First-principles data

Compound & Space group & System & Functional & Remark & Result & measured \\
\hline
Al2InBN4 & Pm & - & optB88-vdW & doubtful: it includes the strain energy of another functional's geometry & E_f -0.9 eV/atom & - \\
GaZn2K & F-43m & - & DFT-PBE & - & density of states N(E) averaged over approximately EF ± 0.2 eV 0.433 states/eV per atom; average band velocity magnitude at EF 7.746 10⁵ m/s & - \\
TiZrN2 & C2/m & - & DFT-PBE & - & density of states N(E) averaged over approximately EF ± 0.4 eV 0.402 states/eV per atom & - \\
Co4NbTa & P-6m2 & - & PET-OMat-S (machine-learned potential) & - & lowest ω_opt(Γ) (< 0 if imaginary) 41.80 cm⁻¹ & - \\
Pb2SSe & P-4m2 & - & TPSS & - & calculated direct gap Eg,dir 1.133 eV & PbS0.5Se0.5 (alloy, Fm-3m): band gap 0.33 eV (300 K) \\
bcc potassium metal & - & - & PBE+D4 & - & calculated band gap Eg 0.0 eV & band gap 0 eV (bcc, a metal, no gap) \\
K2AgGaF6 & Fm-3m & - & DFT-PBE & doubtful: it includes the strain energy of another functional's geometry & E_f -2.4 eV/atom & - \\
TiZrHf2O8 & Cm & biaxially strained by -3% in the (010) plane, cell otherwise fixed & DFT-PBE & - & hole effective mass mh* harmonically averaged over directions 2.525 mₑ & - \\